Ta5NbAs3P3 in P3m1, no. 156, neutral point defect O_i, 36-atom cell / HSE / density of states within about 0.4 eV of the Fermi energy: 0.117 states/eV per atom
Ti4O5 in I4/m, no. 87, point defect Sb_Ti, 1 in 16 / PET-OMat-S (machine-learned potential) / substitutional energy: 6.35 eV
CsCu4S3 in P4/mmm, no. 123 / rev-vdW-DF2 / density of states within about 0.4 eV of the Fermi energy: 0.504 states/eV per atom
CaMg2AsSb in P3m1, no. 156, (11-20) facet, 9.0 Å film / HSEsol / valence band maximum below the vacuum level: 4.73 eV
Ag2CuSn in Pmmn, no. 59, point defect In_Sn, 25% In / DFT-LDA / density of states within about 0.4 eV of the Fermi energy: 0.285 states/eV per atom
NbW2AlN4 in P3m1, no. 156, (11-20) facet, 6.0 Å film / r²SCAN / surface energy γ: 1.42 J/m2
VTc in Pm-3m, (110) surface, 8.5 Å film / r²SCAN+SOC / density of states within about 0.2 eV of the Fermi energy: 0.822 states/eV per atom
CdPd3O4 in Pm-3n, no. 223, neutral point defect v_Cd, 32-atom cell, from the pure elements / GGA-PBEsol / defect formation enthalpy ΔH_f: 1.11 eV
hexagonal-diamond germanium, point defect Mn_Ge, 1 in 48 / LC-ωPBE (remark: doubtful) / theoretical widest gap in the density of states around E_F: 3.966 eV / theoretical energy separation between the highest filled and lowest empty states: 3.966 eV
YScAgCu, (110) film, about 10 Å thick / GGA-PBEsol / density of states within about 0.2 eV of the Fermi energy: 0.953 states/eV per atom
Y10In3Te3 in P-62m, no. 189, point defect Br_Te, 1 in 6 / GGA-PBEsol / substitutional energy: 0.93 eV
Ti2Ir2NiCuGa2 in P-4m2, neutral Ti-on-Cu antisite, 32-atom cell, from the pure elements / r²SCAN / defect formation enthalpy ΔH_f: -0.64 eV
CrCoP in Pnma, no. 62, (0 0 1) facet, 9.9 Å film / GGA-PBEsol / net magnetization: 0.60 μB per atom
triclinic copper tungstate in P-1, no. 2 / GGA-PBEsol (remark: not the ground state) / volume: 11.1 Å³ per atom [experiment: volume = 11.10 Å³/atom (diffraction)]
Zr8N2O in C2/m, no. 12 / r²SCAN / a: 10.30 angstrom / b-axis lattice constant: 7.686 angstrom / unit-cell parameter c: 4.878 angstrom
In3Al3NP5 in P3m1, no. 156, point defect Fe_Al (site 1 of 3), 1 in 9 / optB88-vdW (remark: doubtful: the moment doesn't fit the electron count, so bands are partly filled on this k-mesh) / theoretical energy separation between the highest filled and lowest empty states: 0.000 eV
Ti2Ni in Fd-3m, no. 227, point defect Sn_Ni, 1 in 8 / MACE-MPA-0 (machine-learned potential) / substitutional energy: 0.50 eV
Ga5AlSn in P4/mmm, no. 123, point defect In_Sn, 1 in 4 / r²SCAN / density of states within about 0.4 eV of the Fermi energy: 0.363 states/eV per atom
Sn3Te4 in R-3m, neutral Te interstitial, 28-atom cell, Sn-rich / r²SCAN+rVV10 (remark: doubtful) / defect formation enthalpy ΔH_f: 1.05 eV
SrSi6 in Cmcm, no. 63, point defect Al_Si (site 2 of 3), 1 in 36 / r²SCAN+rVV10 / substitutional energy: -0.25 eV
In5GaAl2N2P6 in Cm, no. 8 / r²SCAN / density: 4.503 g/cm³ / mean nearest-neighbour distance: 2.292 angstrom / a: 25.63 angstrom / b-axis lattice constant: 3.894 angstrom / unit-cell parameter c: 6.765 angstrom / β (conventional cell): 95.12 °
Au2Cu4Sn3Bi3 in P3m1, no. 156, neutral point defect v_Cu (site 1 of 4), 36-atom cell / HSE12s / density of states within about 0.4 eV of the Fermi energy: 0.378 states/eV per atom
Ba2MgAsSb, thin film exposing the (100) face, about 10 Å thick (on the ordered crystal's own axes), with Sr for the outermost Ba / HSE12s / EA: 2.70 eV
CdHgMg4S4Se2 in Pm / AK13 / harmonic mean of the directional hole effective masses: 0.621 m_e
MnNbO4 in I-4m2, no. 119 / AM05 / density of states within about 0.2 eV of the Fermi energy: 0.222 states/eV per atom / electron spin polarization in an energy window around E_F: 73.23 % / highest spin magnetic moment among all atomic sites: 3.527 μB
SrIrNiSb2 in P4/nmm, no. 129, (1 0 0) facet, 9.1 Å film / HSE (remark: doubtful: it includes the strain energy of another functional's geometry) / surface energy γ: 0.86 J/m2
Ga4AlP4Sb in Cm, (010) surface, 3.9 Å film / HSE / theoretical E_g: 2.47 eV
tantalum diboride in I4_1/amd, no. 141, (1 0 0) facet, 9.5 Å film / r²SCAN / surface energy γ: 2.50 J/m2
Sn4S5Te3 in P3m1, no. 156, point defect Sb_S (site 4 of 5), 1 in 15 / r²SCAN+D3(BJ) / density of states within about 0.4 eV of the Fermi energy: 0.318 states/eV per atom
Mn3FeB2C2 in Pm, no. 6 / r²SCAN+rVV10 / density of states within about 0.4 eV of the Fermi energy: 0.375 states/eV per atom / electron spin polarization in an energy window around E_F: 12.00 % / highest spin magnetic moment among all atomic sites: 3.021 μB
MgZn2Al2 in I4/mmm, (100) surface, 9.7 Å film / PET-MAD-S 1.6 (machine-learned potential) / surface energy γ: 1.11 J/m2
Ti2FeIr in P4/mmm, no. 123, (1 1 0) facet, 6.3 Å film / r²SCAN (remark: doubtful) / density of states within about 0.2 eV of the Fermi energy: 0.849 states/eV per atom / electron spin polarization in an energy window around E_F: -29.97 % / highest spin magnetic moment among all atomic sites: 2.469 μB